Simulation summary

At the DFT-PBEsol level, MgGa₂SeS₂Te (P1) shows a volume of 24.9 Å³ per atom. At the r2SCAN+rVV10+SOC level, TaF₄ (I4/mmm) (ε_biax = -2% in the (001) plane) shows a volume of 12.2 Å³ per atom. At the DFT (LDA) level, MgZnO2 (P4/nmm) (at 2 GPa) shows a volume of 9.2 Å³ per atom. According to r2SCAN+D3(BJ), Cs₂Na₂HgP₂ (R3̄m) has a volume of 34.9 Å³ per atom. At the DFT (r2SCAN) level, MgCd₃Se₂S₂ (Cmm2) shows a volume of 26.4 Å³ per atom. According to DFT (r2SCAN), LiIn₃Sb₂Te₂ (P4̄m2) has a volume of 34.3 Å³ per atom. According to r2SCAN+rVV10, GeAs2Te4 (R-3m) (-2.4% uniaxial strain along [1-100]) has a volume of 27.5 Å³ per atom. At the HSEsol+SOC level, HfRh₂Zn (P4/mmm) shows a volume of 14.6 Å³ per atom. At the hybrid DFT (HSE06) level, Ba₁₀CaLa (I4/mmm) (ε_biax = -1% in the (100) plane) shows a volume of 61.6 Å³ per atom. At the PET-OMat-S (machine-learned potential) level, Cs₂HfBr₅I (I4mm) (-1% uniaxial strain parallel to [110]) shows a volume of 41.0 Å³ per atom. Experimentally, unstrained Zr3N4 (I-43d) has a volume of 10.94 Å³/atom (diffraction). At the AM05 level, c-Zr₃N₄ (I4̄3d) (ε_biax = +0.5% in the (110) plane) shows a volume of 10.8 Å³ per atom. According to hybrid DFT (HSE06), Al₅N₂As₃ (Imm2) has a volume of 16.8 Å³ per atom. At the r2SCAN0+SOC level, LaSe₂ (Immm) (ε_biax = +2.25% in the (010) plane) shows a volume of 30.6 Å³ per atom. According to r2SCAN-L, CaPdRuSi2 (I-4m2) has a volume of 17.0 Å³ per atom. At the r2SCAN+SOC level, SrAu₂SiSSe₃ (P1) shows a volume of 26.4 Å³ per atom. According to MACE-MPA-0 (machine-learned potential), ScAu₂Zn (P4/mmm) has a volume of 17.7 Å³ per atom. According to LC-ωPBE, In₂AlAsSb₂ (P3m1) (ε_biax = +2% in the (0001) plane) has a volume of 30.0 Å³ per atom. According to DFT (r2SCAN), HfNi2Si3 (P-4m2) has a volume of 14.7 Å³ per atom. At the DFT-PBEsol level, InGa₂As₃ (Imm2) shows a volume of 24.4 Å³ per atom. At the DFT (r2SCAN) level, AlB₃P₂Sb₂ (Cmm2) (external pressure of 6 GPa) shows a volume of 16.2 Å³ per atom. According to CHGNet 0.3.0 (machine-learned potential), CsNdS₂ (P6₃/mmc) (ε_biax = +1.5% in the (0001) plane) has a volume of 32.3 Å³ per atom. According to PET-OMat-S (machine-learned potential), Ga5PAsSb3 (R3m) (+0.5% uniaxial strain along [11-20]) has a volume of 27.0 Å³ per atom. At the DFT-PBEsol level, GeSi7 (Cm) (-2.4% biaxial strain in the (001) plane) shows a volume of 19.8 Å³ per atom. At the DFT-PBEsol level, ScNb₅ (Cmmm) shows a volume of 18.1 Å³ per atom. At the DFT (r2SCAN) level, RaBe₂P₂ (I4/mmm) shows a volume of 18.9 Å³ per atom. According to PET-MAD-S 1.6 (machine-learned potential), In₂SnBi₂ (C2/m) (ε_biax = +0.5% in the (100) plane) (remark: doubtful: it relaxed to a cell whose proportions differ from the given one's by over 8%) has a volume of 29.7 Å³ per atom. At the DFT (LDA) level, Mo₃S₅Se (P3m1) shows a volume of 17.2 Å³ per atom. At the r2SCAN+rVV10 level, RbCu₃S₂ (C2/m) shows a volume of 18.2 Å³ per atom. At the DFT-PBEsol level, MoWPt₈ (P4/m) shows a volume of 15.0 Å³ per atom. According to PET-OMAD-S (machine-learned potential), PTeSe (C2/m) has a volume of 23.2 Å³ per atom. At the WC level, GaB₂P₃ (P3m1) (ε_biax = +1.6% in the (0001) plane) shows a volume of 14.7 Å³ per atom. According to r2SCAN+D3(BJ), Bi2S2BrCl (Pmm2) has a volume of 29.1 Å³ per atom.